First-principles data

formula & symmetry & system & method & average volume per atom [A^3/atom] & expt. \\
\hline
C3GeSi4 & Pmm2, orthorhombic & +2% equibiaxial strain in (001) & hybrid DFT (HSE06) & 13 & - \\
ZrCu2Ge2 & Fmmm & - & MACE-MPA-0 (machine-learned potential) & 16 & - \\
NbSSe3W & P3m1, trigonal & -0.8% equibiaxial strain in (0001) & BEEF-vdW & 22 & - \\
Sb2GeO5 & Cmc21 & - & DFT (r2SCAN) & 14 & - \\
Al2PAs & P-4m2 & at 4 GPa & PBEsol+D3(BJ) & 20 & - \\
CTa2 & R-3m, rhombohedral & - & DFT (PBEsol) & 14 & CTa2 (P-3m1): volume = 13.77 Å³/atom (293 K, diffraction) \\
BaAgZn2Ga & Imm2 & at 1 GPa & vdW-DF2 & 26 & - \\
Sn3SbO4F3 & R3 & - & SevenNet-0 (machine-learned potential) & 19 & - \\
CuFeNi2 & P4/mmm, tetragonal & - & PET-OMat-S (machine-learned potential) & 11 & - \\
Cl4Rb2Zn & I4/mmm, tetragonal & - & AM05 & 29 & Cl4Rb2Zn (Pnma): volume = 30.66 Å³/atom (diffraction) \\
Hg3S5Se3Zn5 & P3m1, trigonal & +1.2% equibiaxial strain in (0001) & Stillinger-Weber (force field) & 23 & - \\
CoZn3 & I4/mmm & - & DFT (PBEsol) & 12 & - \\